Within SevenNet-0 (machine-learned potential), UFe4C4 [I4/m] is found to have a ΔEf of -0.11 eV/atom.

La3In2Ga [P-3m1] (+1.6% biaxial strain in the (11-20) plane, other dimensions held) was studied in r2SCAN+rVV10, where its density of states within about 0.2 eV of the Fermi energy equals 0.468 states/eV per atom, its elastic strain energy equals 6.043 meV per atom and its average of the two in-plane principal stresses (tension taken as positive) equals 1.978 GPa.

NbSeS [P-3m1] (ordered, space group P-3m1, 25% unlike pairs) was studied in LDA, where its calculated energy gap equals 0.00 eV.

Within r²SCAN, Cu2AuGaSe4 [I-42m] is found to have an a-axis lattice constant of 5.669 Å, a cell length c of 11.06 Å, a density of 6.631 g/cm^3, a mean nearest-neighbor separation of 2.411 Å, a shortest Au–X distance (X in the first shell) of 2.553 Å and a maximum first-shell bond length around gold of 2.553 Å.

C10H4N2S2 [P-1] (at 4 GPa) was studied in PET-OMAD-S+D3(BJ) (machine-learned potential), where its cell volume per atom equals 9.8 A^3/atom. In experiments on C10H4N2S2 (P-1) at ambient pressure, the volume is 12.78 Å³/atom (173 K, diffraction).

Within r²SCAN, Hf4CO [I41md] is found to have a density of states within about 0.4 eV of the Fermi energy of 0.385 states/eV per atom and an E − E(Cmmm) of -4.97 meV per atom.

RbNa2Ag3P2 [R-3m] was studied in PET-OMAD-S (machine-learned potential), where its lowest optical phonon frequency at Γ (imaginary shown as negative) equals 55.43 cm^-1.

Ba2SrRuS6 [I4/m] (at 1.5 GPa) was studied in r²SCAN, where its maximum local spin moment equals 0.012 μ_B.

InGaF6 [R-3] was studied in GW (G₀W₀@r2SCAN), where its calculated Eg^dir equals 8.576 eV.

Pb4CdSe2Te3 [R3m] (in the Hg4CdSe2Te3 lattice) was studied in r²SCAN, where its mean nearest-neighbor separation equals 2.856 Å and its average Pb-site bond length (4 nearest neighbors) equals 2.960 Å.

CSe2 (carbon diselenide) [Pnma] was studied in HSE06+D3, where its cell volume per atom equals 33.5 A^3/atom.

C9H3BCl4F2N2 [P-1] was studied in r2SCAN+D4 (remark: doubtful), where its hole effective mass (harmonic mean over directions) equals 3.201 mₑ.

W6NiGa [Pm-3] was studied in SevenNet-0 (machine-learned potential), where its lowest optical phonon frequency at Γ (imaginary shown as negative) equals 81.66 cm^-1.

MgPb2ZnSe4 [I-4] was studied in DD-r2SCANH, where its calculated energy gap equals 1.72 eV.

Cu2GeSe3 (copper germanium selenide) [Cc] was studied in HSE, where its calculated Eg^dir equals 0.433 eV. When it is measured, the band gap is 0.81 eV (300 K, optical absorption edge).

Within PET-OMat-S (machine-learned potential), Mo2Ru3Ni3 [P-6m2] is found to have a C44 of 104.7 GPa, a VRH Poisson's ratio of 0.313, a polycrystalline longitudinal elastic wave velocity vl of 6.118 km s⁻¹, an aggregate shear-wave velocity VS of 3.192 km s⁻¹ and a Debye temperature from elastic wave velocities of 450.3 K.

Pd3In7 [Im-3m] (-1.2% uniaxial strain along [001]) was studied in r²SCAN, where its density equals 8.701 g/cm^3, its mean nearest-neighbor separation equals 2.783 Å, its shortest Pd–X distance (X in the first shell) equals 2.762 Å, its maximum first-shell bond length around palladium equals 2.903 Å and its mean strain normal to the load axis equals 0.357 %.

Within HSE, Co3Al3Si [R-3m] is found to have a bulk modulus of 171 GPa.

Within HSE, tetragonal calcium titanate perovskite (uniaxially strained by -0.75% along [001]) is found to have a calculated energy gap of 3.81 eV. In the lab, unstrained CaTiO3 (Pnma) shows a band gap of 3.6 eV (approximate).

ZrMoSi [Pnma] (-1% biaxial strain parallel to (100)) was studied in r²SCAN, where its cell volume per atom equals 16.7 A^3/atom.

Within r²SCAN, AuTl [Pnma] is found to have a bulk modulus of 51 GPa.

Ba3HfZr2As6 [C2/m] (in the Ba3HfZr2P6 lattice) was studied in GGA-PBEsol, where its Debye temperature from elastic wave velocities equals 287.5 K.

Within PET-OMat-S (machine-learned potential), CoNi4Pd3 [Cmmm] is found to have a bulk modulus of 177 GPa.

ScInS2 [P63/mmc] (+1% (10-10) biaxial strain, out-of-plane dimension fixed) was studied in DD-r2SCANH+SOC, where its calculated Eg^dir equals 2.409 eV.

Within SevenNet-l3i5 (machine-learned potential), SmSeF [P4/nmm] is found to have a Voigt–Reuss–Hill shear modulus of 41.18 GPa, a polycrystalline Young's modulus (Hill) of 107.9 GPa, a C11 of 152.2 GPa, a C12 of 76.68 GPa, a C13 of 71.02 GPa and a C33 of 118.5 GPa.

SrCo2Ga5 [Immm] was studied in PET-OMat-S (machine-learned potential), where its cell volume per atom equals 17.9 A^3/atom.

C5H6N2O5 [P-1] was studied in HSE06+D3(BJ), where its calculated energy gap equals 3.59 eV.

TiRh [Pmma] was studied in GGA-PBEsol, where its density of states within about 0.4 eV of the Fermi energy equals 0.976 states/eV per atom, its Voigt–Reuss–Hill shear modulus equals 60.94 GPa, its polycrystalline Young's modulus (Hill) equals 166.6 GPa, its VRH Poisson's ratio equals 0.366, its polycrystalline longitudinal elastic wave velocity vl equals 5.774 km s⁻¹ and its aggregate shear-wave velocity VS equals 2.651 km s⁻¹.

Sr2Rh2GeSi [P4mm] was studied in GGA-PBEsol, where its lowest optical phonon frequency at Γ (imaginary shown as negative) equals 96.50 cm^-1.

Within DD-RSH-CAM, Rh2O3(III)-type indium oxide is found to have a calculated energy gap of 3.63 eV. Measurements on In2O3 (Ia-3) find a band gap of 2.6 eV.

ScPt2Cd [P4/mmm] was studied in GGA-PBEsol, where its lowest optical phonon frequency at Γ (imaginary shown as negative) equals 99.60 cm^-1.

MgPb3Se3Te [Pmm2] was studied in GGA-PBEsol (remark: doubtful: the gap is so narrow that the bands may be crossed or inverted), where its calculated Eg^dir equals 0.037 eV.